Computed values

Within PBEsol, a (001)-oriented surface of linzhiite (iron disilicide) (20.4 Å thin film) is found to have a work function of 5.51 eV. When FeSi2 (Cmce) is measured, the work function is 4.7 eV (film, ultraviolet photoelectron spectroscopy).